{"formula": "stannous tungstate", "sg": "I4_1md", "xc": "DFT (PBEsol)", "volume [Å³ per atom]": 12.4, "lab value": "SnWO4 (Pnna): volume 13.65 Å³/atom (diffraction)"}
{"formula": "intermetallic Ag5Bi", "sg": "R32", "xc": "DFT-LDA", "volume [Å³ per atom]": 17.9}